Computed values

Pd2Ni6N (space group Fm-3m), (111) surface, 4.2 Å film by r²SCAN → theoretical band gap E$_{g}$ 0.00 eV
Pd$_{2}$AgTe$_{4}$ (space group #227), bismuth replacing silver, 1 in 8 by r²SCAN → density of electronic states g(E) within roughly 0.4 eV on either side of the Fermi level 0.548 states/eV per atom
Nb$_{2}$CuCS$_{2}$ (space group #156), neutral copper on the sulfur site (6-fold site), 24-atom cell, from the pure elements by MACE-MPA-0 (machine-learned potential) → defect formation enthalpy ΔH$_{f}$ 2.61 eV
Lu$_{2}$Ru$_{2}$O$_{7}$ (space group #227), lead replacing ruthenium, 1 in 8 by HSEsol → total spin magnetic moment of the cell 14 μB, maximum local spin moment 1.414 μB
CoMoP$_{2}$ (space group #194), neutral vacant cobalt site, 32-atom cell, from the pure elements by PBEsol → defect formation enthalpy ΔH$_{f}$ 1.33 eV
TiNb$_{5}$Co$_{3}$Ni$_{3}$ (space group #44) by PBEsol → E$_{form}$ -0.20 eV/atom
tetragonal scheelite bismuth vanadium tetraoxide, niobium replacing bismuth, 1 in 4 by RS-DDH (remark: doubtful) → theoretical widest band gap in the vicinity of the Fermi level 1.307 eV
Au$_{4}$Si, (110) film, about 8 Å thick by LDA (remark: doubtful) → density of electronic states g(E) within roughly 0.2 eV on either side of the Fermi level 0.208 states/eV per atom
Li2PbO3, (010) film, about 14 Å thick, with Zr for the outermost Pb by HSE06 → EA 4.68 eV
LuSF (space group R-3m), (11-20) surface, 3.9 Å film by HSE06 → EA 3.07 eV
BaAg$_{2}$Bi$_{2}$ (space group #11) by PET-OMat-S (machine-learned potential) → V/N 30.2 Å³ per atom
Al$_{6}$N$_{5}$P (space group #157), germanium replacing phosphorus, 1 in 6 by PBEsol → substitutional energy 3.51 eV
Pt$_{8}$Al$_{2}$Si (space group #2), copper replacing platinum (10-fold site), 1 in 24 by HSE06 → substitutional energy 0.19 eV
K$_{3}$Ta$_{2}$FeO$_{9}$ (space group #164) by PBEsol → density of electronic states g(E) within roughly 0.4 eV on either side of the Fermi level 0.228 states/eV per atom, spin polarisation in the vicinity of the Fermi level -51.71 %, maximum local spin moment 2.089 μB
ZrGeO4 (space group I41/a), Si substituting for O, 6.25% Si by HSE06 → theoretical widest band gap in the vicinity of the Fermi level 2.591 eV, theoretical energy gap between occupied and unoccupied states 2.591 eV
Ti$_{4}$WGe$_{3}$ (space group #15), neutral vacant germanium site (next to 2 Ge and 8 Ti), 32-atom cell by HSE06 → density of electronic states g(E) within roughly 0.4 eV on either side of the Fermi level 0.528 states/eV per atom
nickel bismuthide (space group #63), iron replacing nickel, 1 in 12 by BEEF-vdW → density of electronic states g(E) within roughly 0.4 eV on either side of the Fermi level 0.700 states/eV per atom, spin polarisation in the vicinity of the Fermi level -12.90 %, total spin magnetic moment of the cell 2.758 μB, maximum local spin moment 2.502 μB
Sc$_{5}$Ga$_{2}$Si (space group #69), neutral vacant scandium site (11-fold site), 32-atom cell by OFR2 → density of electronic states g(E) within roughly 0.4 eV on either side of the Fermi level 0.931 states/eV per atom
LaSc$_{2}$Zn (space group #123), neutral vacant lanthanum site, 32-atom cell by r2SCAN+D3(BJ) → density of electronic states g(E) within roughly 0.4 eV on either side of the Fermi level 1.160 states/eV per atom
β-silver aluminium oxide, zirconium replacing aluminum, 1 in 8 by r²SCAN → unit-cell parameter a 5.496 Å, b-axis length 7.017 Å, cell length c 5.504 Å, average distance from the impurity site to the 4 nearest atoms 1.967 Å, relative variation of the volume per atom 4.205 %
digallium pentatelluride (101) surface (space group #87), 5.1 Å film by HSE06 → theoretical band gap E$_{g}$ 1.57 eV [measured: Ga2Te5 (I4/m): smallest direct gap = 1.36 eV (film, optical absorption corrected for scattering)]
In$_{7}$PAs$_{4}$Sb$_{2}$ (space group #160), neutral vacant indium site (site 3 of 7), 42-atom cell by BEEF-vdW (remark: doubtful) → total spin magnetic moment of the cell 0.014 μB, maximum local spin moment 0.001 μB
HfNiAl$_{5}$ (space group #123) by r²SCAN → V/N 15.9 Å³ per atom
Hf4ZrSe10 (space group C2/m), sheet, 1 layer by LDA → theoretical band gap E$_{g}$ 0.47 eV